[HSE06 hybrid DFT] CsAgO in I4/mmm: calculated energy gap = 2.76 eV
[r2SCAN meta-GGA] Ti3N in P6322: E_f = -1.07 eV/atom
[HSE06 hybrid DFT] KTaO2 in P-6m2: calculated energy gap = 1.98 eV
[HSE06 hybrid DFT] ilmenite-type MgTiO3 (remark: without LO-TO splitting): highest Γ-point phonon frequency = 727 cm-1 [lab value: highest zone-centre phonon 714 cm⁻¹ (powder, 293 K, Raman spectroscopy)]
[HSE06 hybrid DFT] GaAl3O6 in R3: atomic volume = 8.7 Å³/atom
[GW (G₀W₀@r²SCAN)] Mg2Ga2Se5 in P-3m1: calculated energy gap = 1.98 eV
[linear response in PBEsol] SrPdGe3 in I4mm: total EPC strength = 0.45
[r²SCAN+rVV10] Y7Ru2Rh4Cl2 in I4/mmm: E_f = -0.99 eV/atom
[r2SCAN meta-GGA] Li8GeO6 in P63cm: electronic contribution to the dielectric constant = 2.76, frequency of the lowest Γ-point optical mode = 120 cm-1, ω_max(Γ) with LO–TO splitting = 820 cm-1, mean infrared-active phonon frequency = 363 cm-1
[DFT (PBE)] InPb2Te in R-3m: magnetic moment = 0.00 μ_B/atom
[DFT-LDA] Re4Tc in R-3m: 1/α at 30.4 nm (TDDFT) = 29.1 nm, 1/α at 58.4 nm (TDDFT) = 4.1 nm, TDDFT reflectance at 30.4 nm = 0.17 %, TDDFT reflectance at 58.4 nm = 49.5 %
[r2SCAN meta-GGA] Cs2CdTiSe4 in C2/c: calculated Kane energy at the minimum direct band gap = 0.01 eV
[linear response in PBEsol] δ′-Ti2N: total EPC strength = 0.28
[DFT (PBEsol)] PdPb2 in Fm-3m: magnetic moment = 0.00 μ_B/atom
[r2SCAN meta-GGA] Y2AlSi3 in P-6m2: E_f = -0.59 eV/atom
[r2SCAN meta-GGA] CsCl-type LaIn: atomic volume = 31.0 Å³/atom
[r2SCAN meta-GGA] Li2AlSi in F-43m: atomic volume = 14.9 Å³/atom
[the learned potential PET-MAD, at its own relaxed structure and not DFT's] Th2Pb in I4/mcm: mean atomic volume of the MLFF-optimized structure = 31.50 Å³/atom, formation energy from a machine learning potential at its own optimized geometries = -0.408 eV/atom, ΔE_MLIP vs. competing phases (all phases MLIP-relaxed) = 15 meV atom⁻¹
[DFT (PBEsol)] HfGeTe in P4/nmm: bulk resistivity at room temperature = 24.6 μΩ cm
[DFT-LDA] Ta2Si2CN4 in P-3m1: crystal density = 8.58 g/cc, N(E_F) = 0.16 per eV per atom
[r2SCAN meta-GGA] YSn3As4 in R-3m: crystal density = 6.36 g/cc, signed distance to the hull of all other phases (positive above) = 117 meV atom⁻¹, cohesive energy of the solid = 3.57 eV/atom, N(E_F) = 0.44 per eV per atom
[r²SCAN, for the best-conducting or the mean polarisation] Tl2Ba2AgO6 in I4/mmm: interband onset energy (interband ε₂ = 1, best-conducting or average polarisation) = 2.54 eV, energy of the lowest-lying plasmon mode for the most conducting or the mean polarization = 1.41 eV
[r2SCAN meta-GGA] Na2PdF6 in P321: crystal density = 3.52 g/cc, signed distance to the hull of all other phases (positive above) = -152 meV atom⁻¹, cohesive energy of the solid = 3.54 eV/atom
[r2SCAN meta-GGA] MgCo2B2 in Fddd: E_f = -0.16 eV/atom